Simulation summary

Crystal; Space group; System; Theory; Remark; Result; measured
Cu₄S₃O; I4̄2m, no. 121; at 5 gigapascals; r²SCAN; -; N(E) within ~0.2 eV of E_F 0.410 states/eV per atom; -
Pb₃Bi₂Te₆; R3̄m, no. 166; -; LDA; -; volume 32.8 Å³/atom; -
ordered AlAs₀.₄Sb₀.₆; R3m, no. 160; -; rMS-RPBEl; -; m_e* 0.14 m0; -
half-Heusler HfRhAs; F4̄3m, no. 216; -; MS2; -; volume 18.2 Å³/atom; -
Mg₂CuAlSe₄; I4̄2m, no. 121; biaxially strained by -1.5% in the (100) plane; r2SCAN+D4+SOC; -; calculated band-gap energy 2.01 eV; -
CaAg4P2; Cmmm; -; HISS; -; volume 18.5 Å³/atom; -
fluorite-type PtSn₂; Fm3̄m, no. 225; -; r²SCAN; -; "a 6.487 Å; theoretical density 10.52 g/cc; mean distance to the closest neighbouring atom 2.809 Å"; a = 6.425 Å (fluorite type)
distrontium copper trioxide (Sr₂CuO₃); Immm, no. 71; biaxially strained by -1.2% in the (001) plane; HSE06; -; wavenumber of the lowest-lying optical phonon at the Brillouin zone centre (negative if imaginary) 117.3 1/cm; -
Ti₂WCu; Fm3̄m, no. 225; -; PBEsol+DMFT; -; "max. long-lived d moment (PM state) 0.086 μB; largest instantaneous d-shell magnetic moment 1.609 μB; quasi-particle mass in units of the bare band mass 1.097"; -
HfZrB2; Amm2; -; BEEF-vdW; -; "N(E) within ~0.4 eV of E_F 0.600 states/eV per atom; enthalpy of mixing ΔH_mix from the Cmcm end members HfB and ZrB 3.181 meV per atom"; -
VSnTaS₆; P3m1, no. 156; -; HSE06; -; total magnetic moment per atom 0.12 μB per atom; -
MgLaCu2P2; P-3m1; -; r²SCAN; -; wavenumber of the lowest-lying optical phonon at the Brillouin zone centre (negative if imaginary) 101.3 1/cm; -
ordered In₀.₂₅Al₀.₂₅Ga₀.₅As; Cm, no. 8; -; r²SCAN; -; volume 24.1 Å³/atom; -
Li₂TlAsS₄; I4̄2m, no. 121; -; PBEsol; -; bulk modulus K 31 GPa; -
NbW; Cmmm, no. 65; at 7.5 gigapascals; PBEsol; -; volume 16.0 Å³/atom; -
Cd3GeI8; R-3m; -; r2SCAN+rVV10; without LO-TO splitting; highest-frequency Γ mode without LO–TO splitting 153 1/cm; -
ordered In₀.₅Ga₀.₅P₀.₇₅Sb₀.₂₅; R3m, no. 160; -; LDA; -; calculated band-gap energy 0.00 eV; -
ZrCoNiSi₂; I4̄m2, no. 119; under uniaxial strain of +2% in the [001] direction; LDA; -; "N(E) within ~0.2 eV of E_F 0.834 states/eV per atom; spin polarisation in the vicinity of the Fermi level 2.99 %; maximum local spin moment 0.122 μB"; -
Li₂MgPbSe₄; I4̄, no. 82; -; SevenNet-l3i5 (machine-learned potential); -; "elastic constant C44 14.71 GPa; Poisson's ratio (Voigt–Reuss–Hill average) 0.324; polycrystalline longitudinal elastic wave velocity v_l 3.132 km s⁻¹; polycrystalline shear wave velocity 1.599 km s⁻¹; Debye temperature Θ_D from the average sound velocity 176.5 K"; -
TiSe₂Cl₂; P1̄, no. 2; -; rVV10; -; volume 23.7 Å³/atom; -
TaW₂MoP₄; P6̄m2, no. 187; -; PET-OMat-S (machine-learned potential); -; wavenumber of the lowest-lying optical phonon at the Brillouin zone centre (negative if imaginary) 93.02 1/cm; -
MgScNi₄; F4̄3m, no. 216; -; PBEsol; -; room-temperature resistivity 12.8 μΩ-cm; -
chromium diarsenide (CrAs₂); C2/m, no. 12; uniaxially strained by +4.5% along [001], zero transverse strain; PET-OMat-S (machine-learned potential); -; wavenumber of the lowest-lying optical phonon at the Brillouin zone centre (negative if imaginary) 105.1 1/cm; -
rock-salt PbTe; Fm-3m; -; LDA; -; volume 32.7 Å³/atom; volume 33.90 Å³/atom (diffraction)